Formula  Symmetry  Case  Functional  Remark  Result  lab value
Cd2Pt  Fm-3m  -  HSE06  doubtful  N(E) within ~0.4 eV of E_F 0.304 states/eV per atom  -
Al3TaTi2  P2/m  -  PBEsol  -  bulk modulus B_0 136 GPa  -
Rh2In3  P-3m1  -0.8% uniaxial strain along [0001]  r2SCAN  -  average transverse strain 0.226 %  -
CuGa2LiS3Se  Cm  -  HSE06  -  E_form -0.90 eV per atom  -
Br4Ca3Cl4Sr  Cm  -  PBEsol  -  modulus of rigidity (Hill average) 12.05 GPa; VRH-averaged elastic modulus E 31.18 GPa; highest zone-center phonon frequency of the computed cell 227.6 cm-1; formation energy referenced to the P21/m phases of SrClBr and CaClBr 3.668 meV atom⁻¹; ν (Hill average) 0.293; longitudinal sound speed in the polycrystalline material 3.562 km s⁻¹  -
Sn2Pb3Si3  Cmm2  -  SG4  -  computed band gap 0.00 eV  -
AgBiCaSr  F-43m  on the lattice of SrCaAgSb  B3PW91  doubtful  computed band gap 0.52 eV  -
Mg3SeTe3Zn  Cm  -  MACE-MPA-0 (machine-learned potential)  -  E_form -0.86 eV per atom  -
ScGeS  P4/nmm  -  r2SCAN  -  N(E) within ~0.2 eV of E_F 0.317 states/eV per atom; modulus of rigidity (Hill average) 58.42 GPa; VRH-averaged elastic modulus E 144.9 GPa; single-crystal elastic constant C11 204.7 GPa; single-crystal elastic constant C12 55.87 GPa; single-crystal elastic constant C13 38.93 GPa  -
LiMgRbS2  I-4m2  -  PBEsol on HSE06 bands + SOC  doubtful: the result may have an error that comes from the set-up or the analysis  direction-averaged μ_e at room temperature 86.55 cm²/Vs; electron mobility in the ab plane at room temperature 95.62 cm²/Vs; electron mobility along the c axis at room temperature 68.41 cm²/Vs  -
PtV  P4/mmm  -  LDA  -  volume 13.5 Å³/atom  volume = 14.08 Å³/atom (diffraction)
Cu3GeMg3  R-3m  -  LDA (VWN)  -  N(E) within ~0.2 eV of E_F 0.335 states/eV per atom  -
molybdenum phosphide  I4_1md  -  HSE06  -  frequency of the lowest Γ-point optical mode (negative values denote imaginary frequencies) 152.9 cm-1  -
F4La3LuS4  Imm2  -  PBEsol  -  direction-averaged hole mass m_h (harmonic mean) 0.498 m₀; modulus of rigidity (Hill average) 43.13 GPa; VRH-averaged elastic modulus E 112.7 GPa; highest zone-center phonon frequency of the computed cell 393.9 cm-1; formation energy referenced to the P63/mmc phases of LaSF and LuSF 19.52 meV atom⁻¹; ν (Hill average) 0.307  -
Au3Cu5  Cmmm  at 6 GPa  PET-MAD-S 1.6 (machine-learned potential)  -  frequency of the lowest Γ-point optical mode (negative values denote imaginary frequencies) 65.36 cm-1  -
KLiO  P4/nmm  -  PET-OMat-S (machine-learned potential)  -  single-crystal elastic constant C44 23.78 GPa; ν (Hill average) 0.205; longitudinal sound speed in the polycrystalline material 5.317 km s⁻¹; shear sound speed (polycrystalline) 3.239 km s⁻¹; elastic-constant Debye temperature T_D 441.7 K  -